Formula; Space group; Case; Theory; Volume [Å³ per atom]; measured
Pd4InGaAl4; C2/m, monoclinic; -; SOGGA; 16.4; -
tungsten diarsenide (WAs2); C2/m, monoclinic; +3% uniaxial strain along [010]; PET-OMat-S (machine-learned potential); 17.6; -
GaAl5SbAs5; P3m1; -4.5% biaxial strain in the (0001) plane; SevenNet-0 (machine-learned potential); 23.1; -
platinum diarsenide (PtAs2); Pa-3, cubic; -; HSE06 hybrid DFT; 17.8; volume 17.70 Å³/atom (diffraction)
In3AlSb2As2; C2, monoclinic; at 0.5 GPa; SevenNet-l3i5 (machine-learned potential); 30.9; -
HfNi2Si3; P-4m2, tetragonal; -; HSE06 hybrid DFT; 14.7; -
MgNbGa2; P4/mmm, tetragonal; -; DFT (PBEsol); 16.2; -
Ag2HgSiSeTe3; Cm, monoclinic; -; r2SCAN meta-GGA; 30.1; -
B2NP; P3m1, trigonal; +3% biaxial strain in the (11-20) plane; MACE-MPA-0 (machine-learned potential); 9.4; -
NbTaSnSe6; P3m1, trigonal; -; rVV10; 24.2; -
Ta2Hf5; I4/mmm, tetragonal; -; r2SCAN-L; 21.3; -
HfMoC2; R3m, rhombohedral; -; HSE06 hybrid DFT; 11.3; -
NbV3Ni8; Immm, orthorhombic; -0.5% biaxial strain in the (001) plane; CHGNet 0.3.0 (machine-learned potential); 11.9; -
wurtzite-derived Zn2PN3; -; -; SevenNet-0+D3(BJ) (machine-learned potential); 10.5; -
ZrAl3-type Pd3In; -; +2% uniaxial strain along [001]; DFT (PBEsol); 15.7; -
Mg2Si2PSbAs2; C2, monoclinic; -; r2SCAN meta-GGA; 24.2; -
Ti2Hf3WC3; P3m1; -; HSE12s+SOC; 14.5; -
Ga2AlN3; Imm2, orthorhombic; -; r2SCAN meta-GGA; 11.1; -
MgHfAg4; Cmmm, orthorhombic; at 3 GPa; OFR2; 17.1; -
RbCsGaF5; Pmmm, orthorhombic; -; DFT (PBEsol); 19.9; -
Bi2Sb4O8S; P-1, triclinic; -; r2SCAN meta-GGA; 18.8; -
Cu2TeCl6; R-3, rhombohedral; -; rVV10; 24.3; -
ZrNbAl4; F-43m, cubic; +0.5% biaxial strain in the (001) plane; MS0; 16.8; -
FrNa2I2Br; Cm, monoclinic; -; r2SCAN meta-GGA; 38.8; -
MgCdSi2P4; I-4, tetragonal; -; r2SCAN meta-GGA; 21.0; -
copper aluminum diselenide (CuAlSe2); P4_2/m, tetragonal; -; DFT-LDA; 23.3; CuAlSe2 (I-42d): volume 21.54 Å³/atom (diffraction)
ZnTlInSnP4; I-4; -; MACE-MPA-0 (machine-learned potential); 25.2; -
Cs2CdH4; I4/mmm, tetragonal; -; r2SCAN meta-GGA; 20.5; -
YHfCu; P4/nmm; -; r2SCAN meta-GGA; 22.2; -
Pt3Pd3GeSi2; P-62m, hexagonal; -; PET-OMAD-S (machine-learned potential); 14.5; -
GaAl4PAs4; Imm2, orthorhombic; at 3 GPa; optB86b-vdW; 21.8; -
SnSi2Ge2; Cm, monoclinic; at 1.5 GPa; rev-vdW-DF2; 24.2; -